Computed values

crystal  space group  case  experimental value  theory  remark  result
trigonal Te  -  -0.75% uniaxial strain along [11-20]  -  r2SCAN meta-GGA  -  energy difference ΔE with respect to the unstrained lattice 0.094 meV atom⁻¹; uniaxial stress (+ tensile, − compressive) -0.096 GPa
RuCo$_2$PtSi$_8$ (ruthenium cobalt platinum silicide)  R3m  -  -  PET-OMat-S (machine-learned potential)  -  heat of formation -0.41 eV/atom
Al$_4$SeS$_3$  P3m1  on the lattice of Ga4SeS3  -  HSE06@PBE  -  computed minimum direct energy gap 3.077 eV
ZrTiGe$_2$ (zirconium titanium germanide)  Pmma  -  -  DFT (PBE)  -  density of electronic states g(E) within roughly 0.4 eV on either side of the Fermi level 0.564 states/eV per atom
HfNbNO$_3$  P2$_1$  -0.5% biaxial strain in the (001) plane  -  r2SCAN meta-GGA  doubtful  conduction-band effective mass 1.96 m₀
KYGa$_2$Sb$_2$ (potassium yttrium gallium antimonide)  Pmm2  at 4.5 GPa  -  DFT (PBE)  -  density of electronic states g(E) within roughly 0.2 eV on either side of the Fermi level 0.335 states/eV per atom
RuCo2TiSi4  R-3m  -  -  DFT (PBEsol)  -  density of electronic states g(E) within roughly 0.2 eV on either side of the Fermi level 0.470 states/eV per atom
Ta-Nb-Ru-Co compound TaNbRu$_2$Co$_2$  Imm2  -  -  r2SCAN meta-GGA  -  density of electronic states g(E) within roughly 0.2 eV on either side of the Fermi level 1.304 states/eV per atom
MoSeTe  P63mc  -0.8% biaxial strain in the (0001) plane  -  PBE+D3(BJ)  -  energy difference ΔE with respect to the unstrained lattice 1.846 meV atom⁻¹; average in-plane normal stress (+ tensile, − compressive) -1.544 GPa
In$_4$GaAl$_2$P$_7$ (indium gallium aluminum phosphide)  R3m  -  -  MACE-MPA-0 (machine-learned potential)  -  volume per atom 24.1 Å³/atom
body-centered cubic W  -  -  volume = 15.85 Å³/atom (diffraction)  DFT (PBEsol)  -  volume per atom 15.5 Å³/atom
Sr$_2$HfTiO$_6$ (strontium hafnium titanium oxide)  P4/mmm  +2% biaxial strain in the (001) plane, other dimensions held  -  DFT (PBEsol)  -  energy difference ΔE with respect to the unstrained lattice 12.86 meV atom⁻¹; average in-plane normal stress (+ tensile, − compressive) 7.994 GPa